Calculated properties

* BeScAlTiO6 in P21/c: r2SCAN magnetic moment 0.00 μB per atom
* MgZnS2 in P3m1: r2SCAN density 3.02 g/cm³, energy above competing phases 32 meV/atom, cohesive energy 3.57 eV/atom
* KSbO3-type Os<sub>3</sub>Bi<sub>3</sub>O<sub>11</sub>, (1 1 1) slab: r2SCAN surface energy 1.23 J/m²
* NiKF<sub>5</sub> in P2<sub>1</sub>: r2SCAN density 3.47 g/cm³, energy above competing phases -27 meV/atom, cohesive energy 3.58 eV/atom
* wurtzite boron nitride, temperature: 300, grain: 20: r²SCAN+rVV10 lattice thermal conductivity along c at 300 K by the Boltzmann equation in r2SCAN 635.34 W/(m K); vs experiment: BN (P63/mmc): thermal conductivity = 3.3 W/(m K) (along c, 295 K, thermoreflectance)
* RbTaO3 in R3m: DD-RSH-CAM with spin-orbit coupling computed excess of the least direct gap over the band gap by DD-RSH-CAM 0.58 eV
* Ga<sub>2</sub>TeSe<sub>2</sub> in Pmmn: HSE06+D3 volume 26.1 Å³ per atom; vs experiment: Ga2TeSe2 (I41md): volume = 28.26 Å³/atom (diffraction)
* WVO<sub>4</sub> in P2<sub>1</sub>/c: r²SCAN+U shear modulus 110 GPa, Young's modulus 284 GPa
* LaInBi2 in P21/m: r2SCAN shear modulus 28 GPa, Young's modulus 72 GPa
* ZrSc<sub>2</sub>NaO<sub>2</sub>N<sub>2</sub> in R-3m, wavelength: 633, thickness: 10: PBEsol least plasma energy over polarisations 0.35 eV, ratio of the second-greatest to the greatest of the three principal plasma energies 1, width of the clear window above the lowest plasmon 0.13 eV, reflectance at 633 nm 33 %, plasmonic quality −ε1/ε2 at 633 nm 0.00, lightness L* 62
* HgGeS in Pmn2<sub>1</sub>: HSE06 computed band gap 0.33 eV
* ReTi<sub>6</sub>N<sub>4</sub> in I4/mmm: PBEsol bulk modulus 253 GPa
* SnZnCs<sub>2</sub>Te<sub>4</sub> in C2/c: r²SCAN+rVV10 volume 40.8 Å³ per atom
* PdPb in Pnma: r2SCAN density 12.23 g/cm³, energy above competing phases -16 meV/atom, cohesive energy 3.75 eV/atom, states at Fermi level 0.35 per eV per atom
* ScAl7As in P4/nmm, no spin: r2SCAN volume 17.5 Å³ per atom
* Al<sub>4</sub>Be<sub>2</sub>Mn in Cmcm: r2SCAN largest atomic moment 1.51 μB, magnetisation 0.18 T, size of the spin polarisation at Fermi level 30 %, lead of parallel spins over the best other order 15 meV per magnetic atom